DFT results

AlB2-type MnB$_{2}$ (space group P6/mmm, hexagonal), +1.12% [0001]/[11$\bar{2}$0] shear strain by DFT-r2SCAN => net moment 0.00 μB/atom; vs experiment: unstrained MnB2 (AlB2 type, P6/mmm): saturation moment per atom = 0.0833 μB (bulk magnetic measurements)
cubic Cs$_{2}$SrFeO$_{6}$ (space group Fm$\bar{3}$m, cubic) by r2SCAN+SOC (remark: not the ground state) => net moment 0.00 μB/atom
trigonal TaCrSiC$_{3}$ (space group P3m1, trigonal), with the lattice vectors of TaMoSiC$_{3}$ by DFT-r2SCAN => net moment 0.43 μB/atom
MnCo2Pb (space group Fm-3m) by DFT (LDA) => net moment 1.26 μB/atom
tetragonal MgLaMn$_{2}$Al (space group I$\bar{4}$m2, tetragonal) by HSEsol (remark: doubtful: it relaxed to a cell whose proportions differ from the given one's by over 8%) => net moment 1.76 μB/atom
orthorhombic MnTe (space group Cmc2$_{1}$, orthorhombic), under uniaxial strain of +2.4% in the [100] direction, other dimensions fixed by LMBJ => net moment 0.00 μB/atom
Y3Co2Ga (space group P4/mmm), -2.25% biaxial strain in the (001) plane, other dimensions held by AM05 (remark: doubtful) => net moment 0.13 μB/atom
NaMnCl3 (space group R-3) by PBEsol+SOC => net moment 1.00 μB/atom
tetragonal MgTaCo$_{2}$ (space group P4/mmm, tetragonal), under biaxial strain of +1.6% in the (001) plane, other dimensions fixed by MS-B86bl => net moment 0.36 μB/atom
L12 Ni$_{3}$Fe (space group Pm$\bar{3}$m, cubic), ε_[110] = -1%, uniaxial by DFT-PBEsol => net moment 1.17 μB/atom; vs experiment: unstrained Ni3Fe (Cu3Au type, Pm-3m): saturation moment per atom = 1.2 μB (0 K, ordered state)
hexagonal Mn$_{3}$N (space group P6$_{3}$22, hexagonal) by optB86b-vdW (remark: not the ground state) => net moment 0.68 μB/atom
trigonal Rh$_{3}$NiGa$_{2}$ (space group P$\bar{3}$m1, trigonal), +1.5% [0001]/[11$\bar{2}$0] shear strain by HISS => net moment 0.33 μB/atom
hexagonal VPtSi (space group P6$_{3}$/mmc, hexagonal) by DFT-PBEsol => net moment 0.13 μB/atom
tetragonal GdTeSe2O (space group P4/nmm), with the lattice vectors of LaTeSe2O by DFT-HSE06 => net moment 1.40 μB/atom
tetrataenite (NiFe), ε_[100] = +3%, uniaxial by DFT-r2SCAN => net moment 1.79 μB/atom; vs experiment: unstrained Fe0.5Ni0.5 (alloy, Fm-3m): saturation moment per atom = 1.56 μB (single crystal, 300 K, disordered, volume magnetization)
D019 Fe$_{3}$Sn, +1.2% (0001) biaxial strain by DFT-PBEsol => net moment 1.67 μB/atom; vs experiment: Fe3Sn (P63/mmc): net moment = 1.7 μB/atom (at 2 K, by SQUID magnetometry, on a single crystal)